Simulation summary

Ga₂S₂Te (space group I4₁md, No. 109), beryllium at the gallium position (Be_Ga), 1 in 16 | HISS | calculated widest gap near the Fermi level 2.415 eV | calculated gap between filled and empty levels 0.874 eV | net spin moment of the cell 1 μB | largest spin moment on one atom 0.464 μB
CrNaRb₂Cl₆ (space group Fm-3m, No. 225) | DFT (PBEsol) | calculated widest gap near the Fermi level 1.459 eV | calculated gap between filled and empty levels 1.459 eV
CoBaKH6 (space group F-43m, no. 216), Rb dopant on a K site, 1 in 8 | DD-RSH-CAM | calculated widest gap near the Fermi level 6.459 eV | calculated gap between filled and empty levels 6.459 eV
ordered In₀.₇₅Al₀.₂₅P₀.₇₅As₀.₂₅ (space group Pmm2, No. 25) | HSE03 | calculated widest gap near the Fermi level 1.351 eV | calculated gap between filled and empty levels 1.351 eV
Pb7SnS8 (space group I4/mmm), Sb substituting for Pb (site 1 of 2), 1 in 14 | HSE06 hybrid DFT | calculated widest gap near the Fermi level 0.660 eV | calculated gap between filled and empty levels 0.000 eV
VNa₂KO₄ (space group I-42m, No. 121), cesium at the sodium position (Cs_Na), 1 in 8 | r2SCAN meta-GGA | calculated widest gap near the Fermi level 4.247 eV | calculated gap between filled and empty levels 4.247 eV
ZnBeTe₂ (space group Cm, No. 8), neutral vacant tellurium site (Va_Te) (site 3 of 4), 32-atom cell | DFT-LDA | calculated widest gap near the Fermi level 1.831 eV | calculated gap between filled and empty levels 1.831 eV
MgBa₂SeO₆ (space group Fm-3m, No. 225), neutral hydrogen interstitial (Hᵢ), 40-atom cell | PBE0 (remark: doubtful: a hybrid seldom loses a moment, so this one has probably kept a false state from its start) | calculated widest gap near the Fermi level 1.431 eV | calculated gap between filled and empty levels 0.000 eV | net spin moment of the cell 0.000 μB | largest spin moment on one atom 0.000 μB
rhombohedral FeBiO₃ (space group R3c, No. 161), indium at the iron position (In_Fe), 1 in 8 | r2SCAN meta-GGA | calculated widest gap near the Fermi level 1.849 eV | calculated gap between filled and empty levels 1.849 eV
BaAg2Te2 (space group Pnma), Sb substituting for Te (site 2 of 2), 1 in 16 | PBEsol+D3(BJ) | calculated widest gap near the Fermi level 0.486 eV | calculated gap between filled and empty levels 0.000 eV
H₈CdCuO₄Cl₄ (space group P-1, No. 2) | r2SCAN meta-GGA | calculated widest gap near the Fermi level 2.260 eV | calculated gap between filled and empty levels 1.497 eV
Zn₄Cd₂MgO₇ (space group Cm, No. 8), neutral vacant oxygen site (Va_O) (site 4 of 7), 42-atom cell | HSE06 hybrid DFT | calculated widest gap near the Fermi level 1.552 eV | calculated gap between filled and empty levels 1.552 eV
fergusonite NbYO₄ (space group C2/c, No. 15), lanthanum at the yttrium position (La_Y), 1 in 8 | vdW-DF3-opt2 | calculated widest gap near the Fermi level 3.584 eV | calculated gap between filled and empty levels 3.584 eV; vs experiment: undoped NbYO4 (monoclinic fergusonite, C2/c): band gap 4.55 eV (powder, UV-vis diffuse reflectance)
ordered Mg₀.₅Zn₀.₅S₀.₈₇₅Se₀.₁₂₅ (space group P3m1, No. 156), neutral vacant zinc site (Va_Zn) (site 2 of 4), 48-atom cell | HSE06 hybrid DFT | calculated widest gap near the Fermi level 2.675 eV | calculated gap between filled and empty levels 0.053 eV | net spin moment of the cell 2 μB | largest spin moment on one atom 0.373 μB
Pb₅Mg₂S₅Se₂ (space group Cm, No. 8), neutral selenium-on-lead antisite defect (Se_Pb) (site 5 of 5), 42-atom cell | OFR2 | calculated widest gap near the Fermi level 0.495 eV | calculated gap between filled and empty levels 0.495 eV
ordered W₀.₇₅Mo₀.₂₅Se₀.₇₅Te₁.₂₅ (space group Cm, No. 8), neutral vacant selenium site (Va_Se) (site 2 of 3), 24-atom cell | r2SCAN+rVV10 | calculated widest gap near the Fermi level 0.391 eV | calculated gap between filled and empty levels 0.391 eV